Calculated properties

| Formula | Symmetry | System | Method | Remark | Result | measured |
|---|---|---|---|---|---|---|
| Al₄Cu | Cmmm | - | r2SCAN | - | volume 16.1 Å³/atom | - |
| KY2CuO4 | P-3m1 | - | r2SCAN+U | - | calculated least direct gap 3.63 eV | - |
| GaCoMo | F-43m | - | r2SCAN+rVV10 | - | magnetic moment 0.00 μB/atom | - |
| (20-1) In₄MgSe₇ surface | P2₁ | - | r2SCAN | - | surface energy 0.33 J/m2 | - |
| Hg3As4O8 | P2/c | - | r2SCAN+rVV10 | - | density 6.14 g/cm³; energy above competing phases 160 meV/atom; cohesive energy 3.39 eV/atom | - |
| BaNi2Ge | P63/mmc | (0001) surface, another cut, no spin | r2SCAN | - | surface energy 0.99 J/m2 | - |
| N₂H₈K₁₀LiZn₆RhF₂₈ | P1 | - | r2SCAN+rVV10 | - | shear modulus 27 GPa; Young's modulus 69 GPa | - |
| ZrNi₆O₈ | Fm-3m | temperature: 300 | r2SCAN | - | lattice thermal conductivity in its best direction at 300 K by the Boltzmann equation in r2SCAN 34.97 W/(m K); mean lattice thermal conductivity with one isotope of each element at 300 K by the Boltzmann equation in r2SCAN 38.00 W/(m K); share of the heat-carrying phonons' scattering that is by four-phonon collisions at 300 K by the Boltzmann equation in r2SCAN 4.5 %; free path beyond which half of the heat is carried at 300 K by the Boltzmann equation in r2SCAN 196.5 nm; lattice thermal conductivity along a at 300 K by the Boltzmann equation in r2SCAN 34.97 W/(m K); lattice thermal conductivity along b at 300 K by the Boltzmann equation in r2SCAN 34.97 W/(m K) | - |
| BeV₃N | Cmcm | - | r2SCAN | - | magnetic moment 0.00 μB/atom | - |
| MgIn2P4 | I-42d | - | r2SCAN+rVV10 | - | volume 24.2 Å³/atom | - |
| AlMg₂Ca₂ON₃ | P6₃mc | temperature: 300, grain: 20 | Boltzmann equation in PET-MAD, on a structure that the potential relaxed and DFT didn't | - | share of the lattice thermal conductivity that is tunnelling between modes at 300 K by the Boltzmann equation in a learned potential 8.43 %; share of the heat-carrying phonons' scattering that is by four-phonon collisions at 300 K by the Boltzmann equation in a learned potential 6.4 %; free path beyond which half of the heat is carried at 300 K by the Boltzmann equation in a learned potential 13.3 nm; lattice thermal conductivity along a at 300 K by the Boltzmann equation in a learned potential 7.43 W/(m K); lattice thermal conductivity along b at 300 K by the Boltzmann equation in a learned potential 7.43 W/(m K); lattice thermal conductivity along c at 300 K by the Boltzmann equation in a learned potential 4.54 W/(m K) | - |
| Cs2LuGaO4 | Cc | - | r2SCAN | - | volume 22.7 Å³/atom | - |
| BeIrB₃ | Pmn2₁ | - | PBEsol | - | volume 8.2 Å³/atom | - |
| InGa2AlSb4 | P-42m | - | DD-RSH-CAM with spin-orbit coupling | - | calculated band gap 0.68 eV | - |
| PbLa2S4 | I-42d | (100) surface | r2SCAN | may be polar | surface energy 0.73 J/m2 | - |
| GaGe2AsTe6 | R3 | - | r2SCAN+rVV10 | - | density 5.92 g/cm³; energy above competing phases 33 meV/atom; cohesive energy 3.02 eV/atom | - |
| NiHg₃K₂O₆ | R-3 | temperature: 300 | Boltzmann equation in PET-MAD, on a structure that the potential relaxed and DFT didn't | - | share of the lattice thermal conductivity that is tunnelling between modes at 300 K by the Boltzmann equation in a learned potential 8.94 %; share of the heat-carrying phonons' scattering that is by four-phonon collisions at 300 K by the Boltzmann equation in a learned potential 12.8 %; free path beyond which half of the heat is carried at 300 K by the Boltzmann equation in a learned potential 19.1 nm; lattice thermal conductivity along a at 300 K by the Boltzmann equation in a learned potential 1.38 W/(m K); lattice thermal conductivity along b at 300 K by the Boltzmann equation in a learned potential 1.38 W/(m K); lattice thermal conductivity along c at 300 K by the Boltzmann equation in a learned potential 3.37 W/(m K) | - |
| AlNi₃Hf₃GeAs | C222₁ | - | r2SCAN | - | formation energy -0.77 eV/atom | - |
| NbTi₂O₃ | P-62m | - | r2SCAN+U | - | formation energy -2.44 eV/atom | - |
| Zn₂AsI | I-42d | - | HSE06 | - | calculated least direct gap 2.30 eV | - |
| Hg₄Tm₃Dy | Im-3m | - | r2SCAN | 4f moments left out | magnetic moment 0.00 μB/atom | - |
| Cd₅SeS₄ | R3m | - | HSE06 with spin-orbit coupling where it matters, over all directions | - | electron effective mass 0.17 m_e | - |
| In₃AsTe₃ | Cm | - | r2SCAN+rVV10 | - | magnetic moment 0.00 μB/atom | - |
| WV₂Bi₂Cs₂O₁₂ | C2/c | - | r2SCAN | - | calculated least direct gap 3.56 eV | - |
| SnZnCd₂Cs₂Sb₄ | P4₂/mcm | spin polarization neglected | HSE06 | - | calculated band gap 0.00 eV | - |
| BiNaTeSe | R-3m | - | AMSET without the carriers' screening of phonons (r2SCAN's bands fitted to HSE06's, with spin-orbit coupling) | - | share of polar phonons in the pure crystal's scattering of holes at 900 K 95 %; ratio of the best axis's peak power factor with holes at 900 K by AMSET to the worst axis's at that doping 3.4; peak power factor with holes at 900 K by AMSET along the best axis 19.6 μW/(cm K²); conductivity with 10¹⁹ holes per cm³ at 900 K by AMSET 3 S/cm; mobility with 10¹⁹ holes per cm³ at 900 K by AMSET 2 cm²/(V s) | - |
| Ag₂Li₃NaSb₂ | P-4m2 | - | r2SCAN | - | magnetic moment 0.00 μB/atom | - |
| NiP2 | Pbca | - | r2SCAN | - | formation energy -0.44 eV/atom | NiP2 (C2/c): formation enthalpy -129 kJ/mol (powder, thermochemical tables) |
| Cu₇Mn | Fm-3m | - | r2SCAN | - | density 8.72 g/cm³; energy above competing phases 37 meV/atom; cohesive energy 3.80 eV/atom; states at Fermi level 0.33 per eV per atom | - |
| SnMnSr | P4/nmm | - | r2SCAN | - | shear modulus 30 GPa; Young's modulus 73 GPa | - |
| In₂ZnGeN₄ | Pmn2₁ | temperature: 300, grain: 20 | Boltzmann equation in PET-MAD, on a structure that the potential relaxed and DFT didn't | - | mean lattice thermal conductivity in grains of 20 nm at 300 K by the Boltzmann equation in a learned potential 5.09 W/(m K) | - |
| Te3S | P3121 | temperature: 300, carriers: electrons, doping: 19 | r2SCAN | - | ratio of the best axis's peak power factor with electrons at 300 K by AMSET to the worst axis's at that doping 1.1; peak figure of merit with electrons at 300 K for an assumed lattice 0.37; electrons' deformation potential 2.0 eV; electronic permittivity, as AMSET was given it 17.4 | - |